Simulation summary

When monoclinic Ti<sub>2</sub>NiHfSi<sub>4</sub> [No. 6] is calculated with PBEsol, the lowest zone-center optical phonon frequency (negative if imaginary) is 93.46 cm-1, the λ<sub>ep</sub> is 0.519 and the electron mean free path λ (300 K) is 2.672 nm.
When wurtzite beryllium telluride (+1.5% biaxial strain in the (11-20) plane, other dimensions held) is calculated with PET-OMat-S (machine-learned potential), the strain energy per atom is 4.268 meV per atom and the half-trace of the in-plane stress tensor (compression negative) is 1.943 GPa.
We ran PBEsol on monoclinic Sn<sub>3</sub>HgPb<sub>2</sub>Se<sub>6</sub> [No. 12] and found that its lowest zone-center optical phonon frequency (negative if imaginary) is 17.26 cm-1.
When B19 PtV [No. 51] (+1.6% uniaxial strain along [010], other dimensions held) is calculated with r2SCAN (remark: without LO-TO splitting), the maximum zone-center phonon frequency (no LO-TO splitting) is 250 cm-1.
We ran PBEsol+D3(BJ) on rhombohedral ordered MgS<sub>0.8</sub>Te<sub>0.2</sub> [No. 160] and found that its m<sub>e</sub>* is 0.24 m₀.
We ran TASK on rock-salt MgSe [Fm-3m] (at 1.5 GPa) and found that its calculated min. direct gap is 5.283 eV. Measurements on MgSe (zincblende, F-43m) at ambient pressure find a band gap of 4.0 eV.
We ran HSE06 on monoclinic TiCu<sub>4</sub>Te<sub>3</sub>S [No. 8] and found that its calculated band-gap energy is 1.57 eV.
We ran PBEsol on rhombohedral AlGaZn<sub>3</sub>S<sub>6</sub> [No. 160] (remark: without LO-TO splitting) and found that its maximum zone-center phonon frequency (no LO-TO splitting) is 429 cm-1.
We ran r2SCAN on trigonal Ga<sub>2</sub>Zn<sub>2</sub>MgBa [No. 164] and found that its electrical resistivity at 300 K is 29.5 uOhm cm.
When monoclinic ordered InSe<sub>0.5</sub>S<sub>0.5</sub> [No. 10] is calculated with HSE06, the atomic volume is 26.9 Å^3/atom.
We ran HSE06 on tetragonal GaPt<sub>5</sub>P [No. 123] (-3% uniaxial strain along [110]) and found that its lowest zone-center optical phonon frequency (negative if imaginary) is 60.51 cm-1.
We ran HSE06 on damiaoite (In<sub>2</sub>Pt) (+2.25% uniaxial strain along [110], other dimensions held) and found that its lowest zone-center optical phonon frequency (negative if imaginary) is 123.9 cm-1.
We ran OFR2 on B11 TiAg [P4/nmm] and found that its atomic volume is 16.8 Å^3/atom. Measurements on TiAg (P4/mmm) find a volume of 17.17 Å³/atom (diffraction).
When cubic Ag<sub>3</sub>CrSe<sub>4</sub> [No. 215] is calculated with MS2 (remark: doubtful: it includes the strain energy of another functional's geometry), the formation energy is -0.10 eV/atom.
When rhombohedral PtPdH<sub>6</sub> [No. 148] is calculated with PET-MAD-S 1.6 (machine-learned potential) (remark: without LO-TO splitting), the maximum zone-center phonon frequency (no LO-TO splitting) is 1911 cm-1.
We ran r2SCAN-L on orthorhombic silver arsenide (Ag<sub>3</sub>As) [No. 59] and found that its calculated band-gap energy is 0.00 eV.
We ran rev-vdW-DF2 on CsCl-type rhodium aluminide (-3% biaxial strain in the (110) plane) and found that its lowest zone-center optical phonon frequency (negative if imaginary) is 255.7 cm-1.
When orthorhombic Co<sub>2</sub>Mo [No. 63] (at 20 GPa) is calculated with mBEEF, the density of states within about 0.2 eV of the Fermi energy is 0.898 states/eV per atom.
When rhombohedral AlInSe<sub>3</sub> [No. 155] (on the lattice of InAlS3) is calculated with r2SCAN, the calculated min. direct gap is 1.879 eV.
We ran PBEsol on HfAgGa [P-6m2] (on the lattice of HfAgSi) and found that its density of states within about 0.2 eV of the Fermi energy is 0.490 states/eV per atom, its average Fermi velocity is 5.112 10⁵ m/s, its ħω_p (directional average) is 4.672 eV, its intraband plasma energy for polarisation parallel to the basal plane is 4.108 eV, its free-carrier plasma energy in the c direction is 5.633 eV and its direction-averaged ρλ is 12.80 10⁻¹⁶ Ω m².
We ran r2SCAN on BaZnMgTe3 [Cmcm] and found that its atomic volume is 31.3 Å^3/atom.
We ran r2SCAN on Al3P2As [Imm2] and found that its unit cell dimension a is 3.918 angstrom, its cell length b is 11.75 angstrom, its unit-cell edge length c is 5.536 angstrom, its ρ<sub>calc</sub> is 2.838 g/cc and its average nearest-neighbor distance ⟨d<sub>NN</sub>⟩ is 2.382 angstrom.
We ran SevenNet-l3i5 (machine-learned potential) on rhombohedral Tl<sub>4</sub>CdSb<sub>4</sub>Se [No. 160] and found that its lowest zone-center optical phonon frequency (negative if imaginary) is 15.04 cm-1.
We ran B3PW91 on In5GaAs6 [P-4m2] (on the lattice of In5GaP6) and found that its calculated band-gap energy is 1.37 eV.